{"formula": "wurtzite AlN", "sg": "P6_3mc", "xc": "PBE", "formation energy [eV per atom]": -1.41, "expt.": "formation enthalpy = -75.6 kcal/mol (hexagonal, 298 K)"}
{"formula": "KO3Br", "sg": "R3m", "case": "1.5 GPa", "xc": "r2SCAN", "volume [Å³ per atom]": 15.9, "expt.": "KO3Br (R3m) at ambient pressure: volume = 16.95 Å³/atom (diffraction)"}
{"formula": "NbMo2", "sg": "P-3m1", "xc": "PET-OMAD-S (machine-learned potential)", "bulk modulus [GPa]": 224}
{"formula": "zinc-blende GaSb", "sg": "F-43m", "case": "-1.2% biaxial strain in the (001) plane", "xc": "PBEsol", "volume [Å³ per atom]": 28.1}